{"formula": "calcium hafnium zirconium oxide (Ca2HfZrO6)", "sg": "C2/m", "xc": "r2SCAN+D3(BJ)", "volume [Å3/atom]": 12.4}
{"formula": "Zr-Rh-Pt-Au compound ZrRhPtAu", "sg": "Pmmm", "xc": "LDA", "remark": "doubtful: it includes the strain energy of another functional's geometry", "heat of formation [eV per atom]": -0.81}
{"formula": "lanthanum rhodium copper carbide (La2RhCuC)", "sg": "P4/mmm", "case": "constrained to the La2RhAuC lattice", "xc": "HSE12+SOC", "theoretical bandgap energy [eV]": 0.00}
{"formula": "PbSi4GeC4", "sg": "Cm", "xc": "PET-OMat-S (machine-learned potential)", "heat of formation [eV per atom]": 0.32}
{"formula": "beryllium zinc sulfide (BeZnS2)", "sg": "R3m", "case": "+1.6% isotropic strain within the (0001) plane", "xc": "r2SCAN", "cell length a [Å]": 3.688, "length of lattice vector c [Å]": 17.73, "theoretical density [g/cc]": 3.304, "⟨dNN⟩ [Å]": 2.174, "shortest Zn–neighbor distance in the first coordination shell [Å]": 2.298, "distance from zinc to the furthest atom in its first coordination sphere [Å]": 2.321}
{"formula": "TeSeO4", "sg": "C2221", "xc": "PBEsol", "remark": "doubtful", "harmonic mean of the directional hole effective masses [m₀]": 2.524}
{"formula": "alpha-PbO2-type GeO2", "case": "+0.75% isotropic strain within the (001) plane", "xc": "LAK", "volume [Å3/atom]": 9.4, "experimental value": "unstrained GeO2 (P42/mnm): volume = 9.23 Å³/atom (diffraction)"}
{"formula": "wurtsalt ZnZrN2", "case": "-1.5% isotropic strain within the (0001) plane", "xc": "PET-MAD-S 1.6 (machine-learned potential)", "E_strain [meV per atom]": 8.101, "average in-plane normal stress (+ tensile, − compressive) [GPa]": -7.223}
{"formula": "alpha-quartz SiO2", "sg": "P3221", "xc": "r2SCAN", "cell length a [Å]": 4.921, "length of lattice vector c [Å]": 5.417, "theoretical density [g/cc]": 2.635, "⟨dNN⟩ [Å]": 1.612, "experimental value": "a = 4.913, c = 5.405 Å (α-quartz), density = 2.65 g/cm³ (α-quartz (low quartz))"}
{"formula": "Ge3Pb6C", "sg": "R3m", "xc": "BEEF-vdW", "DOS within ~0.2 eV of EF [states/eV per atom]": 0.258}
{"formula": "wurtzite BN", "case": "+1.5% shear deformation between [11-20] and [1-100]", "xc": "HSE06", "remark": "without LO-TO splitting", "highest-frequency Γ mode without LO–TO splitting [1/cm]": 1156, "experimental value": "unstrained BN (hexagonal, AA' stacking, P63/mmc): highest zone-centre phonon = 1366 cm⁻¹ (Raman spectroscopy)"}
{"formula": "SiC", "sg": "Imm2", "case": "under an applied pressure of 2 GPa", "xc": "PET-MAD-S 1.6 (machine-learned potential)", "remark": "without LO-TO splitting", "highest-frequency Γ mode without LO–TO splitting [1/cm]": 894, "experimental value": "SiC (3C (zinc blende), F-43m) at ambient pressure: highest zone-centre phonon = 797.5 cm⁻¹ (292 K, FTIR reflectance)"}